Calculations on MgCd4SSe4 (R3m) with PBEsol (remark: without LO-TO splitting) yield a maximum zone-center phonon frequency (no LO-TO splitting) of 302 cm-1.

With PBEsol, we obtain for Hf₂Pt₃ (I4/mmm) (remark: without LO-TO splitting) a maximum zone-center phonon frequency (no LO-TO splitting) of 173 cm-1.

With PBEsol, we obtain for half-Heusler TiCoSb (F-43m) (+1.6% biaxial strain in the (001) plane) (remark: without LO-TO splitting) a maximum zone-center phonon frequency (no LO-TO splitting) of 261 cm-1. In the lab, unstrained TiCoSb (half-Heusler, F-43m) shows a highest zone-centre phonon of 264 cm⁻¹ (300 K, Raman spectroscopy).

Calculations on Na3AlP2 (Ibam) with PBEsol (remark: without LO-TO splitting) yield a maximum zone-center phonon frequency (no LO-TO splitting) of 405 cm-1.

Calculations on L12 Pt₃Sn (under biaxial strain of +1% in the (111) plane) with vdW-DF-C09 (remark: without LO-TO splitting) yield a maximum zone-center phonon frequency (no LO-TO splitting) of 182 cm-1.

Calculations on AgAlSe₂ (R3̄m) with HSE06 (remark: without LO-TO splitting) yield a maximum zone-center phonon frequency (no LO-TO splitting) of 356 cm-1.

With rVV10, we obtain for AuGaTe2 (P3m1) (remark: without LO-TO splitting) a maximum zone-center phonon frequency (no LO-TO splitting) of 229 cm-1.

With LDA, we obtain for AgZnCl₃ (Cmc2₁) (remark: without LO-TO splitting) a maximum zone-center phonon frequency (no LO-TO splitting) of 337 cm-1.